| Crystal | Symmetry | Case | lab value | Functional | Remark | Result |
|---|---|---|---|---|---|---|
| MoWPt8 | P4/m | - | - | LAK | - | density of states within about 0.4 eV of the Fermi energy 0.838 states/eV per atom; excess enthalpy over a mechanical mixture of I4/m MoPt₄ and I4/m WPt₄ 0.092 meV per atom |
| trigonal KNaPH | P3m1, no. 156 | - | - | DFT-HSE06 | - | ΔE_f -0.36 eV atom⁻¹ |
| monoclinic CuCdI₃ | C2/m, no. 12 | - | - | HSE06+D3(BJ) | without LO-TO splitting | highest phonon wavenumber at q = 0 (without LO–TO splitting) 187 cm^-1 |
| L12 Ni₃Co | Pm3̄m, no. 221 | +1.6% isotropic strain within the (001) plane | - | DFT-r2SCAN | - | distance from cobalt to the furthest atom in its first coordination sphere 2.506 Å |
| SrAgO2 | C2/m | - | - | DFT (LDA) | - | calculated E_gap 0.74 eV |
| In3AlAs4 | P3m1 | +1.5% biaxial strain in the (0001) plane | - | DFT (LDA) | doubtful: the gap is so narrow that the bands may be crossed or inverted | calculated direct band gap 0.036 eV |
| tetragonal KCl₂F | P4/mmm, no. 123 | in the RbCl₂F lattice | - | DFT-r2SCAN | - | lowest optical phonon frequency at Γ (imaginary shown as negative) 61.20 cm^-1; mean clamped-ion dielectric constant 2.801; static refractive index n(0) averaged over directions 1.673; optical birefringence (extraordinary minus ordinary) 0.742 |
| trigonal ordered Cd₀.₅Zn₀.₅Se₀.₅Te₀.₅ | P3m1, no. 156 | - | - | SCAN+rVV10 | - | calculated E_gap 0.54 eV |
| 6H-ZnS | P6₃mc, no. 186 | at 3 GPa | ZnS (10-layer polytype, P63mc) at ambient pressure: volume 19.76 Å³/atom (diffraction) | r2SCANh | - | volume per atom 18.9 Å^3/atom |
| orthorhombic ZrPd₂ | Fddd, no. 70 | - | - | r2SCAN+rVV10 | doubtful: it includes the strain energy of another functional's geometry | ΔE_f -0.80 eV atom⁻¹ |
| monoclinic ordered In₀.₄Sc₀.₆N | C2/m, no. 12 | - | - | DFT-HSE06 | - | calculated density 6.122 g/cc; average nearest-neighbour interatomic distance 2.243 Å; lattice constant a 10.67 Å; b lattice parameter 3.223 Å; c-axis lattice parameter 7.847 Å; interaxial angle β in the conventional cell 119.1 deg |
| isoferroplatinum (FePt₃) | - | - | - | MACE-MPA-0 (machine-learned potential) | not the ground state | lowest optical phonon frequency at Γ (imaginary shown as negative) 116.2 cm^-1 |
| rhombohedral MgInCu₃Ag | R3m, no. 160 | - | - | DFT-HSE06 | - | calculated E_gap 0.00 eV |
| tetragonal Mg₃Pd₂In | P4/mmm, no. 123 | - | - | DFT-r2SCAN | - | 300 K lattice-scattering resistivity in the basal plane 6.826 μΩ·cm; phonon-limited electrical resistivity ρ_c at room temperature 6.829 μΩ·cm; electron-phonon coupling strength λ 0.278; electronic mean free path ℓ at room temperature 17.76 nm |
| tetragonal BeZn₂S₂Se | I4̄m2, no. 119 | - | - | DFT-HSE06 | - | calculated direct band gap 3.564 eV |
| cubic Co₂GaGe | Fm3̄m, no. 225 | +1.5% isotropic strain within the (001) plane | - | WC | - | density of states within about 0.2 eV of the Fermi energy 0.413 states/eV per atom; average electron speed at the Fermi level 4.517 10⁵ m/s; spin polarisation of the electronic states near the Fermi level 28.57 %; largest local magnetic moment (spin contribution) 0.651 Bohr magnetons |
| AlIn3N4 | P-43m | - | - | revM06 | doubtful: it includes the strain energy of another functional's geometry | excess enthalpy over a mechanical mixture of F4̄3m AlN and F4̄3m InN 39.25 meV per atom |
| KAu3S2 | P-3m1 | - | - | DFT-PBEsol | - | lowest optical phonon frequency at Γ (imaginary shown as negative) 45.57 cm^-1; mean clamped-ion dielectric constant 7.200; static refractive index n(0) averaged over directions 2.683 |
| orthorhombic PtCd₃ | Pmmm, no. 47 | in the PtAu₃ lattice | - | HISS | - | calculated E_gap 0.00 eV |
| CsO4Br | F-43m | on the lattice of CsO4Cl | - | DFT (LDA) | - | calculated E_gap 2.44 eV |
| monoclinic Rb₂BiSbO₄ | C2, no. 5 | uniaxial [100] strain of +3% | - | optPBE-vdW | - | volume per atom 21.8 Å^3/atom |
| orthorhombic WAl₃ | Pmm2, no. 25 | - | - | DFT-r2SCAN | - | density of states within about 0.2 eV of the Fermi energy 0.313 states/eV per atom; average electron speed at the Fermi level 5.641 10⁵ m/s; Drude ħω_p (rms average over x, y and z) 4.561 eV; ⟨ρλ⟩ (orientational average) 16.14 10⁻¹⁶ Ω m² |
| trigonal ordered Al₀.₅Ga₁.₅NP | P3m1, no. 156 | - | - | r2SCAN-L | - | volume per atom 15.7 Å^3/atom |
| TaMoNiPt | Pmmm | - | - | DFT-r2SCAN | without LO-TO splitting | highest phonon wavenumber at q = 0 (without LO–TO splitting) 231 cm^-1 |
| cubic LiTaOsGe | F4̄3m, no. 216 | in the LiTaOsSi lattice | - | DFT-r2SCAN | - | calculated direct band gap 2.005 eV |
| tetragonal Hf₂ZrRh | P4/mmm, no. 123 | uniaxial [110] strain of -1.6% | - | PET-MAD-S 1.6 (machine-learned potential) | without LO-TO splitting | highest phonon wavenumber at q = 0 (without LO–TO splitting) 156 cm^-1 |
| hexagonal SrAu₃Ag₂ | P6/mmm, no. 191 | - | - | DFT-PBEsol | without LO-TO splitting | highest phonon wavenumber at q = 0 (without LO–TO splitting) 187 cm^-1 |
| monoclinic Y₄GaPS₂ | P2/m, no. 10 | - | - | rev-vdW-DF2 | doubtful: it includes the strain energy of another functional's geometry | ΔE_f -1.70 eV atom⁻¹ |
| tetragonal Ta₂W | I4/mmm, no. 139 | - | - | MACE-MPA-0 (machine-learned potential) | - | ΔE_f -0.08 eV atom⁻¹ |
| tetragonal Pt₂AuZn₃ | P4/mmm, no. 123 | at 4.5 GPa | - | DFT-HSE06 | without LO-TO splitting | highest phonon wavenumber at q = 0 (without LO–TO splitting) 221 cm^-1 |
| cubic W₂ZnO₄ | Fd3̄m, no. 227 | -2.25% biaxial (111) strain at constant perpendicular cell length | - | r2SCAN+SOC | - | density of states within about 0.4 eV of the Fermi energy 0.359 states/eV per atom |
| tetragonal Ta₅W | P4/mmm, no. 123 | - | - | DFT-r2SCAN | - | calculated density 17.09 g/cc; average nearest-neighbour interatomic distance 2.820 Å; lattice constant a 3.268 Å; c-axis lattice parameter 9.902 Å; average distance from the W site to its 8 nearest neighbors 2.795 Å |